orthorhombic Cs$_{3}$Tl$_{5}$ (space group Cmcm)
functional: r2SCAN+rVV10
V/N: 44.9 Å^3/atom

cubic double perovskite Ba$_{2}$LuBiO$_{6}$
functional: DFT (r2SCAN)
density: 8.07 g/cm3
energy above the convex hull of competing phases: -95 meV atom⁻¹
E$_{coh}$ per atom: 5.45 eV per atom

tetragonal KBa$_{2}$BiO (space group P4/mmm)
functional: PBEsol, at 300 K with vibrations
PBEsol volume at 300 K including vibrational effects: 31.11 Å^3/atom

hexagonal SrGeC$_{3}$ (space group P6/mmm)
functional: DFT (r2SCAN)
net magnetization: 0.00 Bohr magnetons per atom

K3AuSe2 (space group R-3c)
functional: hybrid DFT (HSE06)
calculated min. direct gap: 3.27 eV

TlSbO3 (space group P-31c)
functional: hybrid DFT (HSE06)
calculated min. direct gap: 3.20 eV

hexagonal RbZnSb (space group P6$_{3}$/mmc)
functional: r2SCAN+rVV10
V/N: 32.9 Å^3/atom

NaCl-type tin monophosphide
functional: anisotropic Eliashberg theory in PBEsol
anisotropic Eliashberg T$_{c}$: 1.0 K
observed: superconducting temperature 2.8 K